DFT results

compound; symmetry; system; functional; remark; result; expt.
SnGeSb4Te8; -; isolated sheet; DFT (PBEsol); -; mh* (harmonic average over directions) 0.350 mₑ; -
hexagonal La2O2S; P-3m1; +2.4% biaxial strain in the (10-10) plane; DFT (PBEsol); -; "mh* (harmonic average over directions) 1.300 mₑ; total energy per atom referenced to zero strain 11.16 meV/atom; average in-plane stress (tensile positive) 3.879 GPa"; -
ZnTlGaO4; #160; at 3 gigapascals; DFT (PBEsol); doubtful; mh* (harmonic average over directions) 0.631 mₑ; -
CaBi2SnO6; #148; +1.5% biaxial (0001) strain at constant perpendicular cell length; AM05; doubtful; mh* (harmonic average over directions) 4.088 mₑ; -
Li3SrGaTe4; P-43m; -; DFT (PBEsol); -; "mh* (harmonic average over directions) 0.832 mₑ; Hill-averaged shear modulus GH 9.51 GPa; E_Hill 25.95 GPa; stiffness matrix element C11 47.53 GPa; stiffness matrix element C12 24.02 GPa"; -
Hf2Se3S; -; isolated sheet, +1.6% uniaxial strain along the shortest lattice vector; DFT (PBEsol); -; "mh* (harmonic average over directions) 0.188 mₑ; total energy per atom referenced to zero strain 1.901 meV/atom; in-plane uniaxial stress (+ tensile, − compressive) 1.128 N/m"; -
SrCaC2O6; #26; -; DFT-LDA; -; mh* (harmonic average over directions) 3.785 mₑ; -
CuF2; -; isolated sheet; PBEsol+U; -; "mh* (harmonic average over directions) 2.004 mₑ; highest spin moment of any atom 0.790 μB"; -
NaSnP; #186; -; AM05; -; mh* (harmonic average over directions) 0.474 mₑ; -
ScTaO4; #119; -; DFT (PBE); -; mh* (harmonic average over directions) 1.905 mₑ; -
Li8SiGeO8; #38; uniaxial [010] strain of +1.6%; GLLB-SC; doubtful; mh* (harmonic average over directions) 3.014 mₑ; -
WS2; #194; uniaxial [1-100] strain of -1.5%; GFN1-xTB (tight binding); -; "mh* (harmonic average over directions) 0.663 mₑ; total energy per atom referenced to zero strain 2.447 meV/atom; longitudinal stress in uniaxial tension (+) or compression (−) -3.092 GPa"; WS2 (single layer, P63/mmc): hole mass = 0.4 m_e (monolayer, film, 110 K, ARPES)